Formula  Symmetry  System  Method  Result  measured
calcite-type GaBO3  R-3c  N substituting for O, 4.17% N  DFT-PBE  lattice constant a 4.642 Å; c 14.44 Å; mean shortest interatomic distance from the doping site 1.463 Å; relative change in volume per atom 0.516 %  -
SnZrS4  Imma  -  DFT (LDA)  lattice constant a 7.192 Å; unit-cell edge length b 7.201 Å; c 10.29 Å  -
zinc silicon nitride (ZnSiN2)  Cm  +3% biaxial strain in the (11-20) plane, indexed on the ordered cell  DFT-PBE  lattice constant a 5.482 Å; unit-cell edge length b 3.025 Å; c 5.429 Å  -
TiZrN2  C2/m  -  DFT-PBEsol  lattice constant a 5.382 Å; unit-cell edge length b 9.342 Å; c 5.368 Å; D_calc 6.532 g cm⁻³; mean nearest-neighbor separation 2.145 Å; conventional unit-cell parameter β 109.2 deg  -
TiHf2Se6  P-3m1  Sc_Ti center, sublattice concentration 1/4  PBE+D3(BJ)  lattice constant a 3.668 Å; c 17.93 Å; average bond length at the dopant site (6 nearest neighbors) 2.664 Å; relative change in volume per atom 0.889 %  -
AlKTe2  I4/mcm  biaxially strained by -2% in the (001) plane  DFT-PBEsol  lattice constant a 8.335 Å; c 6.928 Å  -
selenium monosulfide (SeS)  P2  Sb_S center (next to 1 S and 1 Se), x_Sb = 8.33%  PBE+D3(BJ)  lattice constant a 4.877 Å; unit-cell edge length b 4.056 Å; c 7.220 Å; average bond length at the dopant site (2 nearest neighbors) 2.621 Å; relative change in volume per atom -1.402 %  -
Ti2Zr3Si3  P6_3/mcm  Hf_Ti center, x_Hf = 25%  DFT (r2SCAN)  lattice constant a 7.832 Å; c 5.378 Å; average bond length at the dopant site (8 nearest neighbors) 2.764 Å; relative change in volume per atom 1.948 %  -
Hf4N3  R3m  B_N center (site 1 of 3), x_B = 16.7%  DFT-PBEsol  lattice constant a 3.204 Å; c 31.54 Å; average bond length at the dopant site (6 nearest neighbors) 2.299 Å; relative change in volume per atom 2.880 %  -
cubic gallium(III) antimonide  -  -  DFT-PBE  lattice constant a 6.220 Å  a = 6.095 Å (zincblende)
Ti3Hf  Imm2  -  DFT-PBEsol  lattice constant a 2.991 Å; unit-cell edge length b 9.393 Å; c 5.129 Å; D_calc 7.424 g cm⁻³; mean nearest-neighbor separation 2.886 Å; smallest interatomic separation 2.879 Å  -
gray As  R-3m  Te substituting for As, 1 in 32  DFT-PBEsol  lattice constant a 3.793 Å; c 10.25 Å; average bond length at the dopant site (3 nearest neighbors) 2.799 Å; relative change in volume per atom 1.635 %  -
open-framework elemental silicon (Si24)  Cmcm  -  DFT-PBE  lattice constant a 3.854 Å; unit-cell edge length b 10.75 Å; c 12.75 Å  a = 3.818, b = 10.692, c = 12.637 Å (powder X-ray diffraction, on the paper's own axes)
CuPt-ordered Ga2PAs  -  Se_As center, sublattice concentration 1/7  DFT-PBEsol  lattice constant a 3.937 Å; c 19.33 Å; average bond length at the dopant site (4 nearest neighbors) 2.532 Å; relative change in volume per atom 1.218 %  -
NiAs-type PtSb  P63/mmc  -  DFT-PBE  lattice constant a 4.226 Å; c 5.540 Å  a = 4.13, c = 5.47 Å (NiAs type, composition may deviate from nominal)
NaCl-type tin monophosphide  -  Sb_Sn center, sublattice concentration 1/16  DFT (r2SCAN)  lattice constant a 5.556 Å; average bond length at the dopant site (6 nearest neighbors) 2.783 Å; relative change in volume per atom 0.281 %  -
SnCu3  P6_3/mmc  -  DFT-PBEsol  lattice constant a 5.493 Å; c 4.236 Å  -
dhcp aluminium  P6_3/mmc  -  DFT-PBEsol  lattice constant a 2.834 Å; c 9.343 Å; D_calc 2.758 g cm⁻³; mean nearest-neighbor separation 2.834 Å; smallest interatomic separation 2.834 Å  Al (Fm-3m): density = 2707 kg/m³ (293 K)
hcp elemental ruthenium  P6_3/mmc  -  DFT-PBEsol  lattice constant a 2.688 Å; c 4.249 Å; D_calc 12.62 g cm⁻³; mean nearest-neighbor separation 2.631 Å; smallest interatomic separation 2.631 Å  a = 2.704, c = 4.281 Å (293 K), density = 12.45 g/cm³ (hexagonal)
Ti2N2ClBr  Pmm2  -  PBE+D3(BJ)  lattice constant a 3.298 Å; unit-cell edge length b 3.925 Å; c 8.026 Å  -
rock-salt BaS  Fm-3m  -  DFT-PBE  lattice constant a 6.456 Å; D_calc 4.181 g cm⁻³; mean nearest-neighbor separation 3.228 Å; average nearest-neighbor distance around Ba (CN = 6) 3.228 Å  a = 6.37 Å (face-centered cubic), density = 4.3 g/cm³ (cubic, 293 K)
Al2AsN  Cm  Sn substituting for Al (site 3 of 4), 1 in 16  DFT (r2SCAN)  lattice constant a 13.00 Å; unit-cell edge length b 3.558 Å; c 6.187 Å; mean shortest interatomic distance from the doping site 2.144 Å; relative change in volume per atom 2.281 %  -
Ti3HfCN3  R3m  Zr substituting for Hf, 1 in 4  DFT (r2SCAN)  lattice constant a 3.075 Å; c 30.02 Å; average bond length at the dopant site (6 nearest neighbors) 2.237 Å; relative change in volume per atom 0.202 %  -
titanium(IV) oxide (TiO2)  P3_221  -  DFT-PBEsol  lattice constant a 5.708 Å; c 6.270 Å; D_calc 2.249 g cm⁻³; mean nearest-neighbor separation 1.807 Å; smallest interatomic separation 1.807 Å  TiO2 (phase not stated): density = 4.26 g/cm³
red copper oxide (Cu2O)  P4_2/nnm  F_O center, biaxial ε_∥ = +1.2% on (001), 12.5% F  DFT-PBEsol  lattice constant a 4.276 Å; c 4.244 Å; average bond length at the dopant site (4 nearest neighbors) 1.988 Å; relative change in volume per atom 2.761 %  -
Ti2SSe3  P3m1  Ta substituting for Ti (next to 6 Se), 1 in 8  PBE+D3(BJ)  lattice constant a 3.409 Å; c 12.19 Å; average bond length at the dopant site (6 nearest neighbors) 2.574 Å; relative change in volume per atom 0.194 %  -
cubic mercury(II) telluride  F-43m  Au_Hg center, sublattice concentration 1/16  DFT-PBEsol  lattice constant a 6.500 Å; average bond length at the dopant site (4 nearest neighbors) 2.701 Å; relative change in volume per atom -1.165 %  -
Al6P4AsSb  Cm  S_P center (site 2 of 4), sublattice concentration 1/12  DFT-PBEsol  lattice constant a 14.67 Å; unit-cell edge length b 3.993 Å; c 9.409 Å; average bond length at the dopant site (4 nearest neighbors) 2.442 Å; relative change in volume per atom -0.196 %  -
Si7C  Amm2  Al_Si center (site 5 of 5), sublattice concentration 1/28  DFT-PBE  lattice constant a 3.656 Å; unit-cell edge length b 7.371 Å; c 10.52 Å; average bond length at the dopant site (4 nearest neighbors) 2.368 Å; relative change in volume per atom 0.358 %  -
Ga2CS  Cm  +3.6% biaxial strain in the (10-10) plane, indexed on the ordered cell  DFT-PBEsol  lattice constant a 5.969 Å; unit-cell edge length b 3.625 Å; c 6.355 Å  -
SrZrNb2O8  C2  As substituting for O (site 1 of 4), 12.5% As  DFT-PBE  lattice constant a 7.474 Å; unit-cell edge length b 12.08 Å; c 5.149 Å; mean shortest interatomic distance from the doping site 2.408 Å; relative change in volume per atom 16.05 %  -
elemental selenium (Se)  C2  biaxially strained by +2% in the (11-20) plane  DFT-PBEsol  lattice constant a 7.172 Å; unit-cell edge length b 3.944 Å; c 5.238 Å  -